Q: What does r²SCAN give for substitutional manganese on the iron site (site 2 of 3) in Li4NbFe3O12 [No. 3] (1 in 6) (remark: not the ground state)?
A: The lattice constant a is 4.812 Å, the b is 8.124 Å, the c lattice constant is 4.886 Å, the average distance from the dopant site to its 6 nearest neighbors is 1.880 Å and the atomic volume change ΔΩ/Ω0 is 0.546 %.

Q: What does r²SCAN give for ordered Hf0.875Ti0.125C [No. 12]?
A: The lattice constant a is 11.29 Å, the b is 6.517 Å and the c lattice constant is 5.642 Å.

Task: estimate the r²SCAN+D3(BJ) result for substitutional antimony on the sulfur site in ordered GaSe0.5S0.5 [No. 160] (1 in 7).
Answer: lattice constant a 3.719 Å, c lattice constant 23.39 Å, average distance from the dopant site to its 3 nearest neighbors 2.589 Å and atomic volume change ΔΩ/Ω0 1.702 %

Task: estimate the HSE06 result for tristrontium aluminate (Sr3Al2O6) [No. 139].
Answer: lattice constant a 3.744 Å, c lattice constant 20.16 Å, volumetric mass density 4.851 g/cm³, mean nearest-neighbor separation 2.033 Å and shortest interatomic distance d_min 1.790 Å

Task: estimate the r²SCAN result for Ca6RuO8 [No. 225].
Answer: lattice constant a 9.425 Å

Task: estimate the r²SCAN result for substitutional magnesium on the zinc site (next to 3 In and 6 Sc) in ScZnIn [No. 157] (1 in 9).
Answer: lattice constant a 7.717 Å, c lattice constant 3.487 Å, average distance from the dopant site to its 9 nearest neighbors 2.974 Å and atomic volume change ΔΩ/Ω0 1.535 %

Task: estimate the r²SCAN result for WAl12 [No. 204].
Answer: lattice constant a 7.538 Å
As measured, WAl12 (Im-3) has a = 7.58 Å (WAl12 type).

Task: estimate the r²SCAN result for substitutional germanium on the gallium site in La2Cu2Ga [No. 127] (1 in 6).
Answer: lattice constant a 7.616 Å, c lattice constant 3.945 Å, average distance from the dopant site to its 12 nearest neighbors 3.297 Å and atomic volume change ΔΩ/Ω0 -0.179 %

Task: estimate the r²SCAN+rVV10 result for Ge2MnSe4 [No. 166].
Answer: lattice constant a 3.711 Å and c lattice constant 38.55 Å

Q: What does r²SCAN give for substitutional silicon on the aluminum site (next to 8 Al, 1 Mo, 1 Ti and 2 W) in TiWMoAl9 [No. 42] (1 in 27)?
A: The lattice constant a is 5.349 Å, the b is 8.364 Å, the c lattice constant is 16.07 Å, the average distance from the dopant site to its 12 nearest neighbors is 2.745 Å and the atomic volume change ΔΩ/Ω0 is -0.352 %.

Q: What does r²SCAN give for SrCuSF [No. 129]?
A: The lattice constant a is 3.935 Å and the c lattice constant is 8.662 Å.
Measurements on it find a = 3.956, c = 8.659 Å (diffraction).

Task: estimate the r²SCAN result for Zr substituting for Pd in orthorhombic PdSe2 [Pbca] (1 in 8).
Answer: lattice constant a 6.281 Å, b 6.282 Å, c lattice constant 6.278 Å, average distance from the dopant site to its 6 nearest neighbors 2.700 Å and atomic volume change ΔΩ/Ω0 2.141 %

Task: estimate the r²SCAN+D3(BJ) result for TiBr2I [No. 38].
Answer: lattice constant a 6.113 Å, b 12.14 Å and c lattice constant 6.731 Å

Task: estimate the r²SCAN result for V7Sn [No. 139].
Answer: lattice constant a 4.304 Å and c lattice constant 12.28 Å

Q: What does r²SCAN+D3(BJ) give for Re2SSe3 [P-1]?
A: The lattice constant a is 6.559 Å, the b is 6.615 Å and the c lattice constant is 6.696 Å.

Task: estimate the PBEsol result for In substituting for Sn (site 6 of 6) in Sn6CGe5 [P1] (1 in 12).
Answer: lattice constant a 4.144 Å, b 7.338 Å, c lattice constant 11.11 Å, average distance from the dopant site to its 2 nearest neighbors 2.418 Å and atomic volume change ΔΩ/Ω0 -0.716 %

Task: estimate the r²SCAN result for SrMn2C2 [No. 139].
Answer: lattice constant a 3.478 Å, c lattice constant 11.15 Å, volumetric mass density 5.455 g/cm³, mean nearest-neighbor separation 2.204 Å and shortest interatomic distance d_min 1.989 Å

Q: What does r²SCAN give for substitutional silicon on the carbon site in HfTaCN [No. 156] (1 in 9)?
A: The lattice constant a is 3.143 Å, the c lattice constant is 5.483 Å, the average distance from the dopant site to its 6 nearest neighbors is 2.408 Å and the atomic volume change ΔΩ/Ω0 is 3.038 %.

Q: What does r²SCAN give for Zr3AlS [No. 63]?
A: The lattice constant a is 3.532 Å, the b is 12.12 Å and the c lattice constant is 9.424 Å.

Task: estimate the r²SCAN result for Ba2GeP2 [No. 14].
Answer: lattice constant a 8.613 Å, b 9.592 Å, c lattice constant 7.536 Å, volumetric mass density 4.544 g/cm³, mean nearest-neighbor separation 2.663 Å and β (conventional cell) 106.1 degrees
Experiment gives it a = 8.553, b = 9.515, c = 7.481 Å (on the paper's own axes).

Task: estimate the r²SCAN result for ordered AlP0.125As0.625Sb0.25 [No. 8].
Answer: lattice constant a 7.071 Å, b 4.082 Å and c lattice constant 26.84 Å

Q: What does r²SCAN give for Cu substituting for Ge in Pd7AlGe2 [I4/mmm] (1 in 6)?
A: The lattice constant a is 4.007 Å, the c lattice constant is 19.34 Å, the average distance from the dopant site to its 8 nearest neighbors is 2.521 Å and the atomic volume change ΔΩ/Ω0 is -0.473 %.

Task: estimate the r²SCAN result for HfAu6In [No. 12].
Answer: lattice constant a 9.283 Å, b 4.186 Å and c lattice constant 8.310 Å

Task: estimate the r²SCAN result for substitutional chromium on the cobalt site in C15 NbCo2 (1 in 16).
Answer: lattice constant a 6.691 Å, average distance from the dopant site to its 6 nearest neighbors 2.318 Å and atomic volume change ΔΩ/Ω0 0.723 %

Task: estimate the PBEsol result for substitutional cadmium on the strontium site in α-Sr2VO4 [No. 139] (1 in 10).
Answer: lattice constant a 3.761 Å, c lattice constant 12.57 Å, average distance from the dopant site to its 9 nearest neighbors 2.629 Å and atomic volume change ΔΩ/Ω0 -0.860 %

Q: What does PBEsol give for PrCoGe3 [No. 107]?
A: The lattice constant a is 4.234 Å, the c lattice constant is 9.749 Å, the volumetric mass density is 7.940 g/cm³, the mean nearest-neighbor separation is 2.436 Å and the shortest interatomic distance d_min is 2.251 Å.
Experiment gives it a = 4.309 Å (single crystal, 300 K, single-crystal X-ray diffraction).

Task: estimate the r²SCAN result for substitutional tin on the silicon site (site 1 of 2) in Hf2MoPtSi2 [No. 26] (1 in 8).
Answer: lattice constant a 4.070 Å, b 7.681 Å, c lattice constant 6.461 Å, average distance from the dopant site to its 9 nearest neighbors 2.841 Å and atomic volume change ΔΩ/Ω0 2.981 %

Q: What does r²SCAN give for Lu2NiGa [No. 123]?
A: The lattice constant a is 3.347 Å, the c lattice constant is 6.910 Å, the volumetric mass density is 10.26 g/cm³, the mean nearest-neighbor separation is 2.893 Å and the Lu–neighbour distance averaged over the 14 closest atoms is 3.125 Å.

Task: estimate the r²SCAN result for A15 Cr3Rh [No. 223].
Answer: lattice constant a 4.586 Å, volumetric mass density 8.913 g/cm³, mean nearest-neighbor separation 2.361 Å and Rh–neighbour distance averaged over the 12 closest atoms 2.564 Å
In the lab, it shows a = 4.656 Å (A15).

Q: What does r²SCAN give for Bi substituting for Pb in Pb2TiNbO6 [Fm-3m] (1 in 8)?
A: The lattice constant a is 7.997 Å, the average distance from the dopant site to its 12 nearest neighbors is 2.789 Å and the atomic volume change ΔΩ/Ω0 is 0.029 %.

Q: What does HSE06 give for P substituting for O in Li2O [Pnma] (1 in 16)?
A: The lattice constant a is 5.168 Å, the b is 3.142 Å, the c lattice constant is 6.011 Å, the average distance from the dopant site to its 7 nearest neighbors is 2.338 Å and the atomic volume change ΔΩ/Ω0 is 7.913 %.

Task: estimate the r²SCAN result for substitutional arsenic on the selenium site (site 6 of 6) in ordered Mg0.375Cd0.625Se [No. 6] (1 in 16).
Answer: lattice constant a 7.008 Å, b 8.652 Å, c lattice constant 7.368 Å, average distance from the dopant site to its 4 nearest neighbors 2.625 Å and atomic volume change ΔΩ/Ω0 0.223 %